| formula | symmetry | case | method | remark | result | lab value |
|---|---|---|---|---|---|---|
| Mg7Se5Te2 | R3m | - | DFT-PBEsol | - | electron effective mass 0.18 m_e | - |
| monoclinic Ir2Co intermetallic | C2/m | - | DFT (LDA) | - | computed band gap 0.0 eV | - |
| tetragonal zirconium tungsten nitride Zr4WN4 | I4/m | - | PET-OMAD-S (machine-learned potential) | - | volume 12 Å³/atom | - |
| tetragonal Ti5Cu3 intermetallic | P4/mmm | - | DFT-r2SCAN | - | volume 15 Å³/atom | - |
| tetragonal Ti8NiHg3 intermetallic | P4/mmm | - | DFT-PBEsol | - | computed band gap 0.0 eV | - |
| rhombohedral MgCd4S3Se2 | R3m | - | DFT-r2SCAN | - | density 4.604 g/cm³; mean distance to the nearest neighbour 2.554 Å; lattice constant a 4.204 Å; lattice constant c 51.46 Å; mean distance from the Mg site to its 4 nearest neighbours 2.565 Å | - |
| rhombohedral palladium lead iodide PdPbI6 | R-3m | +1.5% biaxial strain in the (0001) plane, other dimensions held | DFT-PBEsol | - | energy relative to the unstrained cell 1.602 meV/atom; mean in-plane stress, positive in tension 0.403 GPa | - |
| monoclinic CuAgPO3 | Pc | - | DFT-PBEsol | without LO-TO splitting | highest zone-center phonon 1101 cm-1 | - |
| tetragonal gold gallium sulfide AuGaS2 | P42/m | - | DFT-PBEsol | - | static dielectric constant 6 | - |
| tetragonal actinium chromium aluminum oxide Ac2CrAlO6 | P4/mmm | - | WC+U | not the ground state | magnetic moment 0.3 μB/atom | - |
| monoclinic BClBrI | P21/m | +1% biaxial strain in the (010) plane, other dimensions held | HSE06+D3 | - | mean distance to the nearest neighbour 1.867 Å; shortest distance from Cl to its first shell of neighbours 1.728 Å; longest distance from Cl to its first shell of neighbours 1.728 Å | - |
| orthorhombic TaNbW2 intermetallic | Pmmm | +3% biaxial strain in the (001) plane | DFT (LDA) | - | density of states within about 0.2 eV of the Fermi level 0.693 states/eV per atom; mean Fermi velocity 6.587 10⁵ m/s | - |
| monoclinic benzonitrile (C7H5N) | Pc | - | TASK | - | computed smallest direct gap 4.256 eV | - |
| HfPdCoGa | F-43m | - | MACE-MPA-0 (machine-learned potential) | - | formation energy -0.5 eV/atom | - |
| triclinic vanadium silver oxide V2AgO6 | P-1 | at 4 GPa | DFT-r2SCAN | - | largest spin moment on one atom 0.094 μB | - |
| orthorhombic hafnium tin oxide HfSn3O8 | Cmmm | -0.75% biaxial strain in the (100) plane | MACE-MPA-0+D3(BJ) (machine-learned potential) | - | energy relative to the unstrained cell 2.048 meV/atom; mean in-plane stress, positive in tension -3.587 GPa | - |
| NiWO4 | P2/c | - | DFT-r2SCAN | - | volume 11 Å³/atom | volume = 10.65 Å³/atom (diffraction) |
| LaLu5IrTe2 | Amm2 | - | DFT-HSE06 | doubtful: it includes the strain energy of another functional's geometry | formation energy -0.9 eV/atom | - |
| AlB2-type tantalum diboride | P6/mmm | - | rev-vdW-DF2 | - | elastic constant C13 205.8 GPa; elastic constant C33 446.0 GPa; elastic constant C44 214.9 GPa; Poisson's ratio (Hill average) 0.234; longitudinal speed of sound in a polycrystal 6.798 km/s; transverse speed of sound in a polycrystal 4.008 km/s | - |
| monoclinic Mg2Ge2As3P | C2 | - | DFT-PBEsol | - | volume 24 Å³/atom | - |
| monoclinic SnGeO4 | Cm | - | DFT-PBEsol | - | volume 12 Å³/atom | - |
| tetragonal KCrF2Cl2 | P4/mmm | - | vdW-DF-cx | not the ground state | largest spin moment on one atom 2.732 μB | - |
| tetragonal calcium yttrium iron oxide CaYFe2O5 | P4/mmm | - | PBEsol+DMFT | - | largest lasting moment of a d shell in the paramagnet 4.098 μB; largest instantaneous moment of a d shell 4.165 μB | - |
| Co6PtGe4 | P3m1 | - | PBEsol+DMFT | - | largest lasting moment of a d shell in the paramagnet 0.924 μB; largest instantaneous moment of a d shell 1.629 μB; mass enhancement of the quasiparticles 1.824 | - |